Calculations on CoPtNi intermetallic (space group #44) with PBE yield a density of states N(E) averaged over approximately EF ± 0.2 eV of 0.987 states/eV per atom, a Fermi velocity averaged over the Fermi surface of 3.118 10⁵ m/s, a degree of spin polarisation around EF of -63.32 % and a maximum site-projected spin moment of 1.867 Bohr magnetons.
With r2SCAN, we obtain for TaSnS2 (tantalum tin sulfide) (space group #194) a lattice parameter a of 3.323 Å and a lattice constant c of 17.53 Å. Experiment gives TaSnS2 (P63/mmc) a = 3.306, c = 17.442 Å (powder X-ray diffraction).
Calculations on NaGeTaO5 (space group #15) with PBE (remark: doubtful: it includes the strain energy of another functional's geometry) yield a formation energy of -2.26 eV per atom.
With SevenNet-l3i5 (machine-learned potential), we obtain for a (110) slab of cubic aluminum nitride (space group #216) (t_film = 9.3 Å) a surface energy per unit area of 2.25 J m⁻².
Calculations on a neutral nitrogen vacancy (VN) (site 1 of 2) in β-tin nitride (space group #176) (28 atoms per supercell) with PBEsol (remark: doubtful) yield a total magnetic moment per cell of 0.179 Bohr magnetons and a maximum site-projected spin moment of 0.007 Bohr magnetons.
With HSE06, we obtain for lithium hydride (space group #225) a theoretical max. energy gap near EF of 4.013 eV and a theoretical highest occupied to lowest unoccupied eigenvalue gap of 4.013 eV.
Calculations on a (100) slab of InB2P3 (space group #44) (t_film = 6.8 Å) with PBEsol yield a mean nearest-neighbor separation of 2.039 Å, a slab thickness d between the centres of the outermost atoms of 5.740 Å and a shortest nearest-neighbor distance of 1.928 Å.
With rev-vdW-DF2, we obtain for a sheet of InGaSeTe (space group R3m) (2 layers) (remark: doubtful: the cell isn't fully relaxed) an ionization potential of 4.33 eV.